BaAl2Hf2O8 in P-3 by HSE06 -> computed band gap 5.75 eV
C9H6AuClN3PS3 in P-1, at 6 GPa by r2SCAN+D3(BJ) (remark: doubtful: the cell isn't fully relaxed) -> mean electron effective mass 3.37 electron masses
LiCd2GaTe4 in I-4 by LDA -> elastic Debye temperature 170.0 K
AuCu2Li in I-4m2 by PBEsol -> formation energy -0.18 eV per atom
C6H18N8O6S2 in P-1, -1.2% biaxial strain in the (001) plane by r2SCAN+D3(BJ) (remark: doubtful: the cell isn't fully relaxed) -> volume 8.8 Å³ per atom [experiment: unstrained C6H18N8O6S2 (P-1): volume = 9.19 Å³/atom (100 K, diffraction)]
SrCuSF in P4/nmm by HSE06 -> mean electron effective mass 0.35 electron masses
ζ′-Au5Sn, -1.5% biaxial strain in the (11-20) plane by PET-MAD-S 1.6 (machine-learned potential) -> volume 18.5 Å³ per atom [experiment: unstrained Au5Sn (R32): volume = 17.88 Å³/atom (diffraction)]
Tl2PdF3Br in Amm2 by r2SCAN -> computed band gap 1.43 eV
Re4S2Se5Te in P3m1 by rev-vdW-DF2 -> density 9.228 g/cm³, mean distance to the nearest neighbour 2.518 Å, lattice constant a 3.284 Å, lattice constant c 25.65 Å, mean distance from the Re site to its 6 nearest neighbours 2.530 Å
NbPt3 in Pmmn, -1% biaxial strain in the (001) plane by PET-OMAD-S (machine-learned potential) -> volume 15.2 Å³ per atom [experiment: unstrained NbPt3 (P21/m): volume = 15.35 Å³/atom (diffraction)]
HfTiNbPb in P4mm by N12 -> bulk modulus 120 GPa
double perovskite Ba2FeMoO6 in Fm-3m by mBEEF -> density of states within about 0.2 eV of the Fermi level 0.197 states/eV per atom, spin polarisation near the Fermi level -100 %, largest spin moment on one atom 3.886 μB [experiment: ordered moment = 4.1 μB (for Fe, give or take 0.1, at 10 K, by neutron diffraction, on a powder)]
MnFeCo3Ni3 in P4mm, +2.4% biaxial strain in the (001) plane by PET-OMat-S (machine-learned potential) -> volume 11.3 Å³ per atom
CaSc2Pt3 in P4/mmm by SCAN (remark: doubtful: it includes the strain energy of another functional's geometry) -> formation energy -1.34 eV per atom
Ga7N3As4 in R3m by PET-OMAD-S (machine-learned potential) -> volume 17.5 Å³ per atom
TiPtGe in P-43m by r2SCAN -> formation energy -0.65 eV per atom